Computed values

* TeAsBr (C2/m), in the unit cell of TeAsI: r2SCAN+D3(BJ) conduction-band effective mass 0.31 mₑ
* K3AuSn4 (Pmmn): DFT-HSE06 longest Sn–neighbour distance in the first coordination sphere 3.125 Å
* W2MoSe6 (P-6m2), at 0.5 GPa: optB88-vdW calculated bandgap energy 0.99 eV
* PdS (P63/mmc), -1% biaxial strain in the (0001) plane: MACE-MPA-0 (machine-learned potential) (remark: without LO-TO splitting) highest Γ-point phonon frequency 200 1/cm; vs experiment: unstrained PdS (tetragonal PdS, P42/m): highest zone-centre phonon 400.1 cm⁻¹ (ceramic, 10 K, Raman scattering)
* MnCo2Pt5Ni2 (P2/m): DFT-HSE06 (remark: doubtful: the cell isn't fully relaxed) N(E) within ~0.2 eV of E_F 0.308 states/eV per atom, spin polarisation in the vicinity of the Fermi level -38.53 %, maximum local spin moment 4.356 μB
* Ni2B3 (P63/mmc): MS-B86bl heat of formation 0.06 eV/atom
* Ti2NbCo6Ni3 (R3m): DFT (LDA) N(E) within ~0.4 eV of E_F 1.175 states/eV per atom
* Ag2HgSnSe3Te (Cm): N12 atomic volume 29.3 Å³ per atom